Simulation summary

Compound; Symmetry; Case; Theory; Remark; Result; lab value
MgSi; P-1, #2; Zn_Mg center (site 2 of 3), 1 of 18 replaced; DFT (PBEsol); -; near-Fermi-level density of states (DOS, window half-width ≈ 0.4 eV) 0.280 states/eV per atom; -
ZrNbCN; R3m; -; DFT (LDA); -; near-Fermi-level density of states (DOS, window half-width ≈ 0.4 eV) 0.318 states/eV per atom; -
BaMn₂As₂; I4/mmm, #139; -; DFT (PBEsol); doubtful: the average over energy may be far from the value at the Fermi level itself, and can even change the other way; near-Fermi-level density of states (DOS, window half-width ≈ 0.4 eV) 0.404 states/eV per atom; -
Ru5Pt3; P-6m2; Au substituting for Pt (next to 9 Pt and 3 Ru), 8.33% Au; DFT (PBEsol); -; near-Fermi-level density of states (DOS, window half-width ≈ 0.4 eV) 0.991 states/eV per atom; -
Hf₂CO; R-3m, #166; -; rev-vdW-DF2; -; near-Fermi-level density of states (DOS, window half-width ≈ 0.4 eV) 0.277 states/eV per atom; -
SnGe₉; Cm, #8; Si_Ge center (site 5 of 9), 1 of 27 replaced; DFT (LDA); -; near-Fermi-level density of states (DOS, window half-width ≈ 0.4 eV) 0.051 states/eV per atom; -
WHfS4; P-6m2; -; PBE+D3(BJ); doubtful; near-Fermi-level density of states (DOS, window half-width ≈ 0.4 eV) 0.155 states/eV per atom; -
Fe₂NiC; Cc, #9; -; DFT (PBEsol); -; "near-Fermi-level density of states (DOS, window half-width ≈ 0.4 eV) 0.921 states/eV per atom; spin polarisation near the Fermi level -38.42 %; max. atomic spin moment m_s 1.550 μB; Ni₃C–Fe₃C mixing energy (R-3c endmembers as reference) 42.76 meV per atom"; -
W; Im-3m, #229; -; DFT (PBE); -; "near-Fermi-level density of states (DOS, window half-width ≈ 0.4 eV) 0.482 states/eV per atom; free-carrier plasma energy averaged over all directions 7.434 eV; ρ_0λ averaged over transport directions 8.547 10⁻¹⁶ Ω m²"; "plasma energy 7 eV (infrared surface-wave interferometry); W (Im-3m): product of resistivity and mean free path 10.1 10⁻¹⁶ Ω m² (film, by Fuchs' model, Fuchs-Sondheimer fit of resistivity against thickness)"
RhAsI; P3m1; Se substituting for As, 1 in 9; rev-vdW-DF2; -; near-Fermi-level density of states (DOS, window half-width ≈ 0.4 eV) 0.421 states/eV per atom; -
AuMn; Pm-3m, #221; neutral Va_Mn center, supercell of 32 atoms; DFT (r2SCAN); -; "near-Fermi-level density of states (DOS, window half-width ≈ 0.4 eV) 0.430 states/eV per atom; spin polarisation near the Fermi level -1.34 %; total spin moment per cell 4.251 μB; max. atomic spin moment m_s 4.196 μB"; -
TaMo; Cmmm; Mn substituting for Mo, 12.5% Mn; optB88-vdW; -; near-Fermi-level density of states (DOS, window half-width ≈ 0.4 eV) 0.708 states/eV per atom; -
MgCu2-type ZrV₂; -; Ta_V center, Ta doping level: 25%; DFT (PBE); doubtful; near-Fermi-level density of states (DOS, window half-width ≈ 0.4 eV) 1.798 states/eV per atom; -
HfZrTiN₃; P3m1, #156; -; DFT (r2SCAN); -; near-Fermi-level density of states (DOS, window half-width ≈ 0.4 eV) 0.329 states/eV per atom; -
WMoN₂; P6₃/mmc, #194; -; LAK; -; near-Fermi-level density of states (DOS, window half-width ≈ 0.4 eV) 0.320 states/eV per atom; -
SnGe; R-3m; -; DFT (PBE); -; near-Fermi-level density of states (DOS, window half-width ≈ 0.4 eV) 0.176 states/eV per atom; -